HfGeTe₄ in #36, +1.5% biaxial strain in (010), no Poisson relaxation by PBE+D3(BJ) -> theoretical energy band gap 0.21 eV; vs experimental value: unstrained HfGeTe4 (Cmc21): band gap 0.6 eV (UV-vis-NIR absorption)
ordered In₀.₅Al₀.₅As₀.₈₇₅Sb₀.₁₂₅ in #6, +1% isotropic strain within the (001) plane by HSE06@PBE -> theoretical energy band gap 0.88 eV
LuScSi₂O₇ in #5, +1.2% isotropic strain within the (100) plane by PBEsol -> elastic strain energy 2.306 meV per atom, average of the two in-plane principal stresses (tension taken as positive) 2.576 GPa
MoMg in #221, cell parameters taken from TiMg by PBE -> density of states within about 0.2 eV of the Fermi energy 1.626 states/eV per atom, average v_F 3.562 10⁵ m/s, DOS spin polarization near E_F 25.04 %, elastic stiffness coefficient c11 -0.87 GPa, elastic stiffness coefficient c12 77.70 GPa, elastic stiffness coefficient c44 62.08 GPa